Simulation summary

CrCsTeO6 (P312), pressurized to 5 GPa
functional: PBEsol0
magnetic moment: 0.11 Bohr magnetons per atom

CoCr3 (Pm-3n), constrained to the Cr3Pd lattice
functional: PBEsol
density of states N(E) averaged over approximately E_F ± 0.2 eV: 1.351 states/eV per atom
spin polarization near the Fermi level: -13.91 %
largest atomic spin magnetic moment: 0.992 μ_B

CaN6 (Fddd), (100) in-plane biaxial strain of -1.2%
functional: SCAN
m_e*: 0.83 mₑ

Ge3Sn8C (P3m1), +1.5% biaxial strain in the (0001) plane
functional: PET-OMat-S (machine-learned potential)
E_strained − E_unstrained: 3.461 meV atom⁻¹
mean in-plane stress σ_∥ (positive = tensile): 1.203 GPa

FeMn3Ti4 (I4/mmm), under uniaxial strain of +1.6% in the [001] direction
functional: r2SCAN
cell volume per atom: 13.0 A^3/atom

LaNa3As2 (P-3m1)
functional: r2SCAN
formation energy per atom: -0.94 eV per atom

Sc3InAlN5 (R3m), +1.5% biaxial strain in the (10-10) plane, other dimensions held
functional: PBEsol
calculated E_g^dir: 1.526 eV

Rb2KCu3Sb2 (R-3m)
functional: MACE-MPA-0 (machine-learned potential)
compression modulus: 21 GPa

Pd6ZrLa (P4/mmm), under uniaxial strain of +0.75% in the [100] direction
functional: r2SCAN
cell volume per atom: 17.3 A^3/atom

CuCo4Ta (F-43m), (001) in-plane biaxial strain of +3%
functional: LDA
density of states N(E) averaged over approximately E_F ± 0.2 eV: 1.383 states/eV per atom
spin polarization near the Fermi level: -54.32 %
largest atomic spin magnetic moment: 0.803 μ_B

TaAlPb2O6 (Fm-3m)
functional: SevenNet-0+D3(BJ) (machine-learned potential)
remark: without LO-TO splitting
maximum zone-center phonon frequency (no LO-TO splitting): 837 cm⁻¹

ZrLu2CaO6 (R3)
functional: MACE-MPA-0+D3(BJ) (machine-learned potential)
formation energy per atom: -3.69 eV per atom

VGdO3 (Pm-3m), constrained to the PrVO3 lattice
functional: v2-sregTM
remark: doubtful
magnetic moment: 1.65 Bohr magnetons per atom

SiNH6F (R3m), pressurized to 1 GPa
functional: HSE06+D3
calculated electronic band gap: 6.59 eV

GaMnNbC (P-6m2)
functional: TM
magnetic moment: 0.30 Bohr magnetons per atom

TiV2W (Immm), -2% biaxial strain in the (100) plane
functional: PBEsol
density of states N(E) averaged over approximately E_F ± 0.2 eV: 1.375 states/eV per atom
mean carrier speed at the Fermi energy: 3.150 10⁵ m/s
E_strained − E_unstrained: 11.80 meV atom⁻¹
mean in-plane stress σ_∥ (positive = tensile): -6.494 GPa

hexagonal uranium disilicide, (10-10) in-plane biaxial strain of +3%
functional: PBEsol+SOC
magnetic moment: 0.37 Bohr magnetons per atom

Pt3Mn (P4/mmm), (001) in-plane biaxial strain of +1.6%
functional: SevenNet-0 (machine-learned potential)
cell volume per atom: 14.2 A^3/atom
experiment: unstrained Pt3Mn (Pm-3m): volume = 14.80 Å³/atom (diffraction)

Mg4P2BrCl (I-4)
functional: vdW-DF2
remark: doubtful: it includes the strain energy of another functional's geometry
formation energy per atom: -1.19 eV per atom

argon (R-3m), pressurized to 2 GPa
functional: LDA
remark: doubtful: it includes the strain energy of another functional's geometry
enthalpy difference with respect to bcc: -12.18 meV atom⁻¹

Ru2CoAl4 (P4/mmm)
functional: PBEsol+DMFT
calculated electronic band gap: 0.00 eV

Pd5Co (R32)
functional: MEAM (force field)
c44: 61.09 GPa
ν (Hill average): 0.355
v_L (polycrystal): 5.354 km/s
transverse wave speed c_T in a polycrystalline solid: 2.540 km/s
θ_D from the mean sound velocity: 353.3 K

MnK2GeF6 (R-3), (0001)-plane biaxial strain: +2%, cell clamped out of plane
functional: r2SCAN
magnetic moment: 0.50 Bohr magnetons per atom

C8H6Br2N2 (Pca21)
functional: r2SCAN+rVV10
harmonic average of the effective mass of holes over crystal directions: 1.615 mₑ